First-principles data

Al1 B1 N2 [Cm], under uniaxial strain of +1.5% in the [010] direction by PBEsol → cell volume per atom 8.7 Å³/atom
MoCo2Si6 [P-3m1], at 5 GPa by PBE → cell volume per atom 13.6 Å³/atom
Zn2SeTe [P3m1], +3% uniaxial strain along [0001] by LDA → cell volume per atom 25.0 Å³/atom
half-Heusler ScPdSb [F$\bar{4}$3m] by PBEsol → cell volume per atom 20.8 Å³/atom
Pb2SeS [P4/mmm], +1.6% uniaxial strain along [001] by CHGNet 0.3.0 (machine-learned potential) → cell volume per atom 28.7 Å³/atom
Cu7 In1 O4 [P2/m], under uniaxial strain of -1% in the [001] direction by MACE-MPA-0 (machine-learned potential) → cell volume per atom 14.2 Å³/atom
Co1 Ge3 Pd2 Ti3 [Amm2] by optB88-vdW → cell volume per atom 15.2 Å³/atom
cubic perovskite KMnF$_{3}$, under biaxial strain of +1% in the (001) plane by PET-OMat-S (machine-learned potential) → cell volume per atom 15.7 Å³/atom [measured: unstrained KMnF3 (Pm-3m): volume 14.68 Å³/atom (240 K, diffraction)]
B3 Ca3 Li1 Mg1 N6 [R$\bar{3}$m], under biaxial strain of +3.6% in the (0001) plane by SevenNet-l3i5+D3(BJ) (machine-learned potential) → cell volume per atom 12.2 Å³/atom
ordered ZnS$_{0.8}$Se$_{0.2}$ [R3m], under uniaxial strain of -0.75% in the [11$\bar{2}$0] direction by Stillinger-Weber (force field) → cell volume per atom 20.4 Å³/atom
ordered Zr$_{0.5}$Hf$_{0.5}$Cu [Pmma] by PBE → cell volume per atom 17.4 Å³/atom
Au2 In1 Pd1 [P3m1] by PBEsol → cell volume per atom 17.6 Å³/atom
LiNbO3-type MgSiO$_{3}$, under uniaxial strain of -2.4% in the [1$\bar{1}$00] direction by rigid-ion Morse (force field) → cell volume per atom 8.8 Å³/atom [measured: unstrained MgSiO3 (Pbca): volume 10.42 Å³/atom (diffraction)]
C5 Co3 Zr3 [P6$_{3}$/mmc] by PBE → cell volume per atom 11.2 Å³/atom
Ba1 P2 Ru2 [I4/mmm] by MACE-MPA-0 (machine-learned potential) → cell volume per atom 20.3 Å³/atom
Ir1 Ni3 Ru4 [Fmm2], under biaxial strain of -3% in the (010) plane by PBEsol → cell volume per atom 12.0 Å³/atom
Pb1 S2 Sn1 [P4/mmm] by r2SCAN → cell volume per atom 25.6 Å³/atom
Au [Fm-3m] by r2SCAN → cell volume per atom 17.5 Å³/atom [measured: volume 16.88 Å³/atom (293 K, diffraction)]
Al1 Co1 Mn1 Sn1 [F$\bar{4}$3m] by PET-OMat-S (machine-learned potential) → cell volume per atom 15.2 Å³/atom
Si-III by PBEsol → cell volume per atom 18.0 Å³/atom [measured: volume 18.26 Å³/atom (diffraction)]
rhombohedral Al$_{4}$C$_{3}$ [R$\bar{3}$m] by PET-OMAD-S (machine-learned potential) → cell volume per atom 11.5 Å³/atom [measured: volume 11.42 Å³/atom (diffraction)]
Ca1 Cd2 [I4/mmm] by LAK → cell volume per atom 27.5 Å³/atom
NbRhCo2 [P4/mmm] by PET-OMat-S (machine-learned potential) → cell volume per atom 13.1 Å³/atom
ordered MgS$_{0.5}$Se$_{0.5}$ [P4/mmm], under uniaxial strain of -0.75% in the [110] direction by r2SCAN → cell volume per atom 18.9 Å³/atom